First-principles data

Task: estimate the LAK result for YAlN2 in P4/mmm.
Answer: harmonic mean of the directional hole effective masses 0.300 m_e

Q: What does PBE+D3(BJ) give for InNbP2I2 in P2/m?
A: The ΔHf is -0.13 eV/atom.

Task: estimate the LDA+SOC result for zinc-blende ScN.
Answer: calculated Eg 2.29 eV
As measured, ScN (Fm-3m) has a band gap of 0.9 eV.

Q: What does DFT (r2SCAN) give for monoclinic chromium iron cobalt nitride (CrFeCo2N4) in Cm (-1% biaxial strain in the (001) plane)?
A: The average DOS within approximately ±0.2 eV of the Fermi level is 0.690 states/eV per atom, the ΔE vs. the undeformed cell is 1.789 meV per atom and the mean in-plane stress σ∥ (positive = tensile) is -2.708 GPa.

Q: What does hybrid DFT (HSE06) give for orthorhombic SnCs2GeBr3Cl3 in Pmmm?
A: The calculated min. direct gap is 0.447 eV.

Task: estimate the DFT (r2SCAN) result for cubic Li2AuGa intermetallic in F-43m (at 15 GPa).
Answer: calculated Eg 0.00 eV

Task: estimate the PET-OMat-S (machine-learned potential) result for trigonal tantalum niobium nitride (TaNbN2) in P3m1.
Answer: ΔHf -0.75 eV/atom

Task: estimate the revTPSS result for Ge3Si7 in Imm2 (+1.5% biaxial strain in the (001) plane) (remark: doubtful: the gap is so narrow that the bands may be inverted).
Answer: harmonic mean of the directional hole effective masses 0.176 m_e

Task: estimate the MACE-MPA-0 (machine-learned potential) result for rhombohedral CuFe intermetallic in R-3m.
Answer: ΔHf 0.14 eV/atom
As measured, CuFe (alloy, Fm-3m) has a formation enthalpy of 25.99 kJ/mol, or 0.1347 eV/atom (DSC heat of decomposition into Fe and Cu).

Q: What does PBE+D3(BJ) give for Ga4TeSeS2 in P3m1?
A: The GH is 20.25 GPa, the Young's modulus (Voigt–Reuss–Hill average) is 50.03 GPa, the elastic stiffness coefficient c11 is 92.39 GPa, the elastic stiffness coefficient c12 is 26.26 GPa, the elastic stiffness coefficient c13 is 11.10 GPa and the elastic stiffness coefficient c33 is 36.27 GPa.

Q: What does revPBE give for orthorhombic strontium barium titanium oxide (SrBaTi2O6) in Amm2?
A: The calculated Eg is 2.25 eV.
As measured, Ba0.5Sr0.5TiO3 (alloy, Pm-3m) has an optical gap of 3.96 eV (film).

Task: estimate the DFT (LDA) result for tetragonal Fe2Co5 intermetallic in I4/mmm (-1% biaxial strain in the (001) plane) (remark: doubtful).
Answer: atomic volume 9.6 Å3/atom